Calculated properties

r2SCAN run on Pb2LaBa2Li (space group P-4m2) finished: volume = 37.8 Å³ per atom
r2SCAN run on CaMg2GaN3 (space group R3m) finished: static dielectric constant = 12.2
HSE06 run on K2Pd(OH)6 (space group R-3) finished: computed band gap = 3.77 eV
PBEsol run on Ru2TiHf (space group Fm-3m) finished: resistivity at 300 K of a square wire 8 nm wide = 44.0 μΩ cm
G0W0 with spin-orbit coupling run on Sr2Sb2O2Se3 (space group C2/m) finished: computed band gap = 1.43 eV; vs experimental value: Sr2Sb2O2Se3 (P21/c): optical gap 1.72 eV (at an unstated temperature, by diffuse reflectance, on a powder)
r²SCAN+D4 run on YLaO2I2 (space group P4mm) finished: exfoliation energy = 12.1 meV/Å²
r2SCAN run on SnCa2Sr2Se5 (space group C2) finished: computed band gap = 2.05 eV
r²SCAN+rVV10 run on Sr2SiSe4 (space group P21) finished: density = 4.45 g/cm³, energy above competing phases = -37 meV/atom, cohesive energy = 4.41 eV/atom
r²SCAN with spin-orbit coupling run on Sb4Te2Se (space group R-3m) finished: inversion energy by r2SCAN (negative if inverted) = -1.03 eV
r2SCAN run on NiNbP (space group Pnma) finished: density = 7.86 g/cm³, energy above competing phases = -33 meV/atom, cohesive energy = 5.74 eV/atom, states at Fermi level = 0.17 per eV per atom
r2SCAN run on RbGaGe2O6 (space group C2221) finished: density = 3.84 g/cm³, energy above competing phases = 58 meV/atom, cohesive energy = 4.75 eV/atom
r2SCAN run on Mn4ThAs4 (space group P2/m) finished: volume = 23.6 Å³ per atom
HSE06 run on WLiSbO6 (space group Pbcn) finished: computed least direct gap = 3.85 eV
r2SCAN run on NiHfP (space group Pnma) finished: magnetic moment = 0.00 μB per atom
r2SCAN run on Na3K3H2Te2 (space group R-3m) finished: magnetic moment = 0.00 μB per atom
r2SCAN run on Pt3Ta2S8 (space group Pbam) finished: computed Kane energy of the transition across the least direct gap = 0.00 eV
r²SCAN+rVV10, from the Fermi surface run on RuY3I3 (space group P21/m) finished: mean plasma frequency = 0.84 eV
r²SCAN+rVV10 run on BeHgCl3 (space group P-1) finished: density = 4.49 g/cm³, energy above competing phases = 26 meV/atom, cohesive energy = 3.01 eV/atom
HSE06 run on MgPH (space group Ama2) finished: computed band gap = 2.87 eV
r²SCAN, from the optical spectrum run on AlKGe (space group P4/nmm) finished: plasma energy of the free electrons = 2.00 eV
r²SCAN, of the electrons alone, at long wavelengths run on ZrBeN2 (space group P3m1) finished: refractive index = 2.714, birefringence = 0.445
HSE06 run on BaPb2As2O8 (space group R-3m) finished: computed least direct gap = 4.74 eV
r²SCAN, static, by perturbation theory run on VTlTeO5 (space group Cc) finished: powder-averaged static d = 12.90 pm/V, largest static d for like polarisations = 20.82 pm/V
r2SCAN run on PdLa (space group Cmcm) finished: density = 7.95 g/cm³, energy above competing phases = -59 meV/atom, cohesive energy = 4.86 eV/atom, states at Fermi level = 0.71 per eV per atom
r2SCAN run on Cs2Pb2Si4O11 (space group C2/m) (remark: without LO-TO splitting) finished: highest zone-center phonon = 1111 cm⁻¹
r2SCAN run on calcium bromide chloride (space group Pmn21) finished: electronic permittivity by r2SCAN = 2.86
r2SCAN run on SnInSeCl (space group Pmn21) finished: density-of-states mass of the electrons = 0.37 mₑ, electron mass in the lightest direction = 0.14 mₑ, electron mass in the heaviest direction = 0.45 mₑ, electrons' distance to the next band at their edge = 0.86 eV, density-of-states mass of the holes = 1.03 mₑ, hole mass in the lightest direction = 0.16 mₑ
GW (G₀W₀@r²SCAN) run on Cs4Na3Ac7O14 (space group R3m), start: r²SCAN finished: computed band gap = 4.93 eV
an independent-particle absorption spectrum with spin-orbit coupling (PBE, with HSE06's shift) run on SnClF (space group Pnma), gap: HSE06, wavelength: 532, thickness: 500 finished: computed height of the onset of absorption above the band gap with spin-orbit coupling = 0.31 eV, spread of the onset of absorption between polarisations with spin-orbit coupling = 0.02 eV, absorption coefficient at 532 nm with spin-orbit coupling = 0.00 per μm, limiting solar efficiency of a film 500 nm thick with spin-orbit coupling = 0.0 %, refractive index at 532 nm with spin-orbit coupling = 2.13, birefringence at 532 nm with spin-orbit coupling = 0.121
r2SCAN run on NbPt2Sn2 (space group P3m1) finished: magnetic moment = 0.00 μB per atom
rev-vdW-DF2 run on Tl2CaSr3N2 (space group Amm2) finished: volume = 25.1 Å³ per atom
r²SCAN+rVV10 run on antiperovskite AlY3C finished: density = 4.38 g/cm³, energy above competing phases = -92 meV/atom, cohesive energy = 5.44 eV/atom, states at Fermi level = 0.09 per eV per atom